First-principles data

When WZ aluminum arsenide (+3% (0001) biaxial strain, out-of-plane dimension fixed) is calculated with GFN1-xTB (tight binding) (remark: without LO-TO splitting), the highest phonon wavenumber at q = 0 (without LO–TO splitting) is 321 cm^-1. Experiment gives unstrained AlAs (zinc blende, F-43m) a highest zone-centre phonon of 363 cm⁻¹ (Raman).

We ran PET-OMAD-S (machine-learned potential) on Zn₅MgTe₆ [No. 25] (remark: without LO-TO splitting) and found that its highest phonon wavenumber at q = 0 (without LO–TO splitting) is 268 cm^-1.

We ran SevenNet-l3i5 (machine-learned potential) on ordered Mo₀.₅W₀.₅N [No. 174] (remark: without LO-TO splitting) and found that its highest phonon wavenumber at q = 0 (without LO–TO splitting) is 685 cm^-1.

When Li₄Nb₃Ti [No. 229] is calculated with MACE-MPA-0 (machine-learned potential) (remark: without LO-TO splitting), the highest phonon wavenumber at q = 0 (without LO–TO splitting) is 473 cm^-1.

We ran rigid-ion Morse (force field) on Mg2ZrSiO6 [R3] (remark: without LO-TO splitting) and found that its highest phonon wavenumber at q = 0 (without LO–TO splitting) is 839 cm^-1.

When NiCoB₂ [No. 123] is calculated with GGA-PBE (remark: without LO-TO splitting), the highest phonon wavenumber at q = 0 (without LO–TO splitting) is 438 cm^-1.

We ran GFN1-xTB (tight binding) on Al4P2AsSb [R3m] (remark: without LO-TO splitting) and found that its highest phonon wavenumber at q = 0 (without LO–TO splitting) is 455 cm^-1.

When Pd2GeSi [P21/m] is calculated with PET-OMat-S (machine-learned potential) (remark: without LO-TO splitting), the highest phonon wavenumber at q = 0 (without LO–TO splitting) is 333 cm^-1.

When GeSi6C6Sn [R3m] is calculated with MACE-MPA-0 (machine-learned potential) (remark: without LO-TO splitting), the highest phonon wavenumber at q = 0 (without LO–TO splitting) is 813 cm^-1.

When Zr₂HfPb₃O₉ [No. 156] (+3% (0001) biaxial strain, out-of-plane dimension fixed) is calculated with GGA-PBEsol (remark: without LO-TO splitting), the highest phonon wavenumber at q = 0 (without LO–TO splitting) is 711 cm^-1.

We ran rigid-ion Morse (force field) on tetragonal perovskite barium titanium oxide (P = 2.5 GPa) (remark: doubtful; without LO-TO splitting) and found that its highest phonon wavenumber at q = 0 (without LO–TO splitting) is 656 cm^-1. When BaTiO3 (P4mm) at ambient pressure is measured, the highest zone-centre phonon is 519 cm⁻¹ (polycrystal, Raman).

We ran DFT-LDA on a sheet of GeSe (on the lattice of GeS) (remark: without LO-TO splitting) and found that its highest phonon wavenumber at q = 0 (without LO–TO splitting) is 220 cm^-1.

When wurtzite cadmium telluride [No. 186] (+0.5% uniaxial strain parallel to [1-100]) is calculated with Stillinger-Weber (force field) (remark: without LO-TO splitting), the highest phonon wavenumber at q = 0 (without LO–TO splitting) is 170 cm^-1. In experiments on unstrained CdTe (F-43m), the highest zone-centre phonon is 141 cm⁻¹ (Raman scattering).

When rock-salt TiN [Fm-3m] (+1.5% uniaxial strain along [110], other dimensions held) is calculated with PET-OMAD-S (machine-learned potential) (remark: without LO-TO splitting), the highest phonon wavenumber at q = 0 (without LO–TO splitting) is 535 cm^-1.

When ordered Si₀.₅Ge₀.₂₅Sn₀.₂₅ [No. 115] (+2% isotropic strain within the (001) plane) is calculated with GGA-PBEsol (remark: without LO-TO splitting), the highest phonon wavenumber at q = 0 (without LO–TO splitting) is 360 cm^-1.

We ran rVV10 on HgSnSeTe [No. 160] (remark: without LO-TO splitting) and found that its highest phonon wavenumber at q = 0 (without LO–TO splitting) is 116 cm^-1.